Simulation summary

Nb$_{4}$AlC$_{3}$ (niobium aluminum carbide) (P6$_{3}$/mmc, No. 194), uniaxial [1-100] strain of -0.75% by PBEsol -> mean atomic volume 12.7 Å³ per atom
Zr$_{3}$Ge$_{3}$N$_{8}$ (R3, No. 146), +1% isotropic strain within the (0001) plane by HSE06@PBE -> calculated band gap 3.23 eV
MgGe$_{3}$Zn$_{2}$O$_{6}$ (P3m1, No. 156) by r2SCAN+rVV10 -> heat of formation -1.35 eV per atom
tetragonal BaO$_{2}$, uniaxial [110] strain of -1.5% by PBEsol -> conduction-band effective mass 0.54 m_0
Pb$_{6}$MgZnSe$_{8}$ (lead magnesium zinc selenide) (P2/m, No. 10) by PBE -> mean atomic volume 27.4 Å³ per atom
CdSn$_{5}$O$_{6}$ (cadmium tin oxide) (Cm, No. 8) by vdW-DF -> conduction-band effective mass 0.45 m_0
TiSnSe$_{4}$ (titanium tin selenide) (P3m1, No. 156), +2.25% [0001] uniaxial strain, lateral dimensions fixed by PET-MAD-S 1.6+D3(BJ) (machine-learned potential) (remark: without LO-TO splitting) -> maximum zone-center phonon frequency (no LO-TO splitting) 299 cm⁻¹
SnPbGe$_{2}$Se$_{4}$ (Pm, No. 6), +2.25% isotropic strain within the (001) plane by rVV10 -> first-shell Se bond distance (max.) 3.508 Å, (001) out-of-plane strain -1.253 %
Mg$_{2}$Zn$_{2}$S$_{3}$Se (P3m1, No. 156) by PBEsol -> m$_{h}$* (harmonic average over directions) 0.410 m_0
ZrAgZnC$_{2}$ (zirconium silver zinc carbide) (I-4m2, No. 119), external pressure of 6 GPa by r2SCAN -> mean atomic volume 17.9 Å³ per atom
SnSi$_{3}$ (tin silicide) (P-4m2, No. 115) by r2SCAN (remark: without LO-TO splitting) -> maximum zone-center phonon frequency (no LO-TO splitting) 458 cm⁻¹
TiGeSi (Fdd2), at 1.5 GPa by PBE -> a 4.916 Å, lattice parameter b 8.672 Å, lattice parameter c 8.427 Å, crystal density 5.494 g/cc, mean NN distance 2.585 Å, minimum distance from Ti to its nearest neighbors 2.586 Å
CdZnSnO$_{4}$ (cadmium zinc tin oxide) (Pmma, No. 51), uniaxial [001] strain of -1.5% by SevenNet-l3i5 (machine-learned potential) -> strain energy per atom 1.025 meV per atom, uniaxial stress (tension positive) -1.613 GPa
CeNiAs (P63/mmc) by PBE -> magnetic moment per atom 0.25 μ_B/atom
TaVSe$_{5}$ (tantalum vanadium selenide) (I4mm, No. 107) by HSE06 -> highest spin moment of any atom 1.413 Bohr magnetons
Mn$_{2}$Co$_{3}$Ni$_{3}$ intermetallic (P-4m2, No. 115) by PBE (remark: doubtful) -> magnetic moment per atom 1.27 μ_B/atom
ilmenite-type LiNbO$_{3}$, external pressure of 4 GPa by AM05 -> mean atomic volume 10.9 Å³ per atom; vs experimental value: LiNbO3 (R-3) at ambient pressure: volume = 11.26 Å³/atom (diffraction)
Pt$_{2}$NiSi$_{6}$ (platinum nickel silicide) (Immm, No. 71) by PBEsol -> mean atomic volume 14.9 Å³ per atom
VMo$_{3}$S$_{6}$Se$_{2}$ (Pm, No. 6) by optB86b-vdW (remark: doubtful: it includes the strain energy of another functional's geometry) -> heat of formation -0.95 eV per atom
BN (P-6m2, No. 187), +4.5% isotropic strain within the (0001) plane by vdW-DF (remark: without LO-TO splitting) -> maximum zone-center phonon frequency (no LO-TO splitting) 1117 cm⁻¹; vs experimental value: unstrained BN (hexagonal layered (h-BN), P63/mmc): highest zone-centre phonon = 1365 cm⁻¹ (powder, Raman spectroscopy)
Cu$_{2}$ScAlO$_{4}$ (copper scandium aluminum oxide) (P-3m1, No. 164) by PBEsol+U -> mean atomic volume 11.4 Å³ per atom
Cu$_{2}$Au$_{2}$O$_{5}$ (copper gold oxide) (P-3m1, No. 164) by PBE+D3(BJ) -> N(E) within ~0.2 eV of E$_{F}$ 0.758 states/eV per atom
MgTe (magnesium telluride) (F-43m, No. 216) by PBE -> mean atomic volume 34.4 Å³ per atom; vs experimental value: MgTe (P63mc): volume = 33.00 Å³/atom (diffraction)
rock-salt GaN by HSE06 -> calculated minimum direct band gap 4.115 eV; vs experimental value: GaN (hexagonal, P63mc): band gap = 3.44 eV (298 K)